G0W0+BSE predicts that CsRbLi2S2 in P4mm has an Eb (lowest direct exciton) of 0.546 eV, an EX (lowest bright state) of 4.163 eV and a refractive index n at 589 nm with electron-hole interaction of 2.043. TM gives Au4Cu in I4/mmm an E_f of -0.02 eV atom⁻¹. vdW-DF-cx predicts that Sr2AlVO6 in Fm-3m has a mean atomic volume of 11.0 Å3/atom. GGA-PBEsol predicts that Mg4ZnCdS6 in C2/m has a polycrystalline shear wave velocity of 3.584 km s⁻¹ and a Debye temperature ΘD from the average sound velocity of 456.2 K. r²SCAN+SOC gives Ge5SSe3Te in I4mm a mean atomic volume of 23.4 Å3/atom. LDA gives chalcopyrite silver indium telluride a mean atomic volume of 31.6 Å3/atom. Experimentally, it has a volume of 33.02 Å³/atom (diffraction). SevenNet-0 (machine-learned potential) gives Sc3C2 in R-3m a bulk modulus K of 59 GPa. HSE06+D3 predicts that CH3Cl in Cmc21 (pressurized to 6 GPa) has a maximum first-shell Cl–neighbour separation r_max of 1.759 Å and a volume change of -26.92 %.